{"compound": "tetragonal CaRh2Al2 intermetallic", "space_group": "P4/mbm, No. 127", "system": "(100) surface plane, 11.1 Å thin film", "method": "r²SCAN", "electronic density of states near the Fermi level (within about 0.2 eV) [states/eV per atom]": 0.375}
{"compound": "SiSn", "space_group": "Fmmm", "system": "(001) surface, 16.4 Å film, hydrogen-capped", "method": "HSE12s", "theoretical bandgap energy [eV]": 0.2}
{"compound": "monoclinic MnPt2Ag intermetallic", "space_group": "P2/m, No. 10", "system": "platinum-site gold (AuPt), 1-in-16 replacement", "method": "r2SCAN+rVV10", "remark": "doubtful: it includes the strain energy of another functional's geometry", "substitution energy E_sub [eV]": 0.3}
{"compound": "tetragonal NbFe4Pt5 intermetallic", "space_group": "P4/mmm, No. 123", "system": "(101) surface plane, 10.8 Å thin film", "method": "r²SCAN", "mean distance to the closest neighbouring atom [Å]": 2.581, "z_max − z_min of the slab's atomic positions [Å]": 10.05, "min. internuclear distance [Å]": 2.428}
{"compound": "tetragonal Ni4Cu3Zn intermetallic", "space_group": "I4/mmm, No. 139", "system": "(100) surface plane, 5.9 Å thin film", "method": "r²SCAN", "remark": "doubtful", "electronic density of states near the Fermi level (within about 0.2 eV) [states/eV per atom]": 1.413}
{"compound": "Sc2PtPd", "space_group": "Fm-3m", "system": "neutral Pd-on-Pt antisite, 32-atom cell", "method": "r²SCAN", "electronic density of states near the Fermi level (within about 0.4 eV) [states/eV per atom]": 0.609}
{"compound": "Li3SrNb4O12", "space_group": "Im-3", "system": "S substituting for O, 1 in 24", "method": "GGA-PBEsol", "substitution energy E_sub [eV]": 4.0}
{"compound": "tetragonal YSc2Al intermetallic", "space_group": "P4mm, No. 99", "system": "(110) surface plane, 7.0 Å thin film", "method": "HSEsol", "remark": "doubtful: it includes the strain energy of another functional's geometry", "γ_surf [J m-2]": 1.2}
{"compound": "tetragonal NbVRu2 intermetallic", "space_group": "P4/mmm, No. 123", "system": "(110) surface plane, 6.2 Å thin film", "method": "HISS", "remark": "doubtful: it includes the strain energy of another functional's geometry", "γ_surf [J m-2]": 3.1}
{"compound": "(110)-oriented tetragonal ordered MgZr0.5Ti0.5 surface", "space_group": "P4mm, No. 99", "system": "10.5 Å thin film", "method": "r2SCAN+D3(BJ)", "electronic density of states near the Fermi level (within about 0.2 eV) [states/eV per atom]": 1.110}
{"compound": "Ga7AlN5P3", "space_group": "P3m1", "system": "As substituting for N (site 5 of 5), 1 in 15", "method": "r²SCAN", "lattice constant a [Å]": 3.452, "unit-cell parameter c [Å]": 22.79, "average nearest-neighbor distance at the 4-coordinate dopant site [Å]": 2.366, "relative change in volume per atom [%]": 3.137}
{"compound": "triclinic In5AlAs2Sb4", "space_group": "P1, No. 1", "method": "HSE", "theoretical occupied-unoccupied gap [eV]": 0.175}
{"compound": "tetragonal Pt2ZnGa2 intermetallic", "space_group": "P4/mbm, No. 127", "system": "(100) surface plane, 6.9 Å thin film", "method": "r2SCAN+SOC", "electronic density of states near the Fermi level (within about 0.2 eV) [states/eV per atom]": 0.311}
{"compound": "L12-ordered Fe3Pt", "method": "PBEsol+DMFT", "maximum long-time d-shell magnetic moment in the paramagnetic phase [μ_B]": 1.932, "instantaneous d-shell moment (maximum over sites) [μ_B]": 2.469}
{"compound": "MnCoAlB2", "space_group": "Amm2", "method": "GGA-PBEsol", "formation enthalpy [eV per atom]": -0.5}
{"compound": "orthorhombic ordered Sn0.2Ge0.4Si0.4", "space_group": "Imm2, No. 44", "system": "neutral missing tin atom (VSn) (site 2 of 2), supercell size: 30 atoms, reference: pure elements", "method": "LDA", "remark": "doubtful: it includes the strain energy of another functional's geometry", "formation enthalpy [eV]": 3.1}
{"compound": "orthorhombic Sr2Cu2Zn intermetallic", "space_group": "Immm, No. 71", "system": "(100) surface plane, 8.5 Å thin film", "method": "PET-OMat-S (machine-learned potential)", "γ_surf [J m-2]": 0.6}
{"compound": "PtNi4Cu4", "space_group": "I4/mmm", "system": "(100) surface, 11.4 Å film", "method": "EAM (force field)", "γ_surf [J m-2]": 2.0}
{"compound": "trigonal scandium palladium aluminum silicide (Sc3Pd2Al3Si)", "space_group": "P31m, No. 157", "system": "palladium-site gold (AuPd), 1-in-12 replacement", "method": "HSE", "remark": "doubtful: it includes the strain energy of another functional's geometry", "substitution energy E_sub [eV]": 0.7}
{"compound": "tetragonal aluminium selenide", "space_group": "I4_1md, No. 109", "method": "r²SCAN", "volume per atom [Å³/atom]": 28, "lab value": "Al2Se3 (Cc): volume = 24.63 Å³/atom (diffraction)"}
{"compound": "orthorhombic PtAg4Cu3 intermetallic", "space_group": "Pmmm, No. 47", "method": "r2SCAN-L", "theoretical bandgap energy [eV]": 0.0}
{"compound": "tetragonal europium rhodium germanide (EuRh2Ge2)", "space_group": "I4/mmm, No. 139", "system": "(100) surface plane, 4.1 Å thin film", "method": "HSE", "theoretical bandgap energy [eV]": 0.0}
{"compound": "orthorhombic CaCu2In intermetallic", "space_group": "Pmma, No. 51", "system": "neutral oxygen interstitial defect (O_i), supercell size: 32 atoms, reference: pure elements", "method": "HSE", "remark": "doubtful: it includes the strain energy of another functional's geometry", "formation enthalpy [eV]": -2.9}
{"compound": "rhombohedral gold tin antimonide (Au2SnSb2)", "space_group": "R-3m, No. 166", "method": "MS-B86bl", "electronic density of states near the Fermi level (within about 0.2 eV) [states/eV per atom]": 0.479}
{"compound": "NbFeP", "space_group": "Pnma", "method": "r²SCAN", "volume per atom [Å³/atom]": 13}
{"compound": "Mo4CoGaS8", "space_group": "F-43m", "method": "HSE", "highest spin magnetic moment among all atomic sites [μ_B]": 1.695}
{"compound": "TaVMnOs", "space_group": "I4/mmm", "method": "r²SCAN", "formation enthalpy [eV per atom]": -0.2}
{"compound": "tetragonal Ta2Nb5 intermetallic", "space_group": "I4/mmm, No. 139", "system": "neutral missing niobium atom (VNb) (site 3 of 3), 35 atoms per supercell", "method": "r²SCAN", "electronic density of states near the Fermi level (within about 0.4 eV) [states/eV per atom]": 1.308}
{"compound": "ZnAl", "space_group": "P4/nmm", "method": "GGA-PBEsol", "remark": "doubtful", "electronic density of states near the Fermi level (within about 0.2 eV) [states/eV per atom]": 0.328, "average Fermi velocity [10⁵ m/s]": 10.89}
{"compound": "monoclinic Pd3Pt3AlIn intermetallic", "space_group": "C2/m, No. 12", "method": "r²SCAN", "mass per unit volume [g cm⁻³]": 14.14, "mean distance to the closest neighbouring atom [Å]": 2.778, "lattice constant a [Å]": 7.882, "unit cell dimension b [Å]": 7.897, "unit-cell parameter c [Å]": 5.556, "cell angle beta (conventional cell) [degrees]": 134.7}
{"compound": "monoclinic AuAgSn2 intermetallic", "space_group": "P2_1/m, No. 11", "method": "GGA-PBEsol", "lattice constant a [Å]": 5.666, "unit cell dimension b [Å]": 4.303, "unit-cell parameter c [Å]": 7.507, "mass per unit volume [g cm⁻³]": 10.50, "mean distance to the closest neighbouring atom [Å]": 2.848, "cell angle beta (conventional cell) [degrees]": 110.5}
{"compound": "Au3Cu2", "space_group": "C2/m", "method": "BEEF-vdW", "remark": "doubtful: it includes the strain energy of another functional's geometry", "formation enthalpy [eV per atom]": 0.0}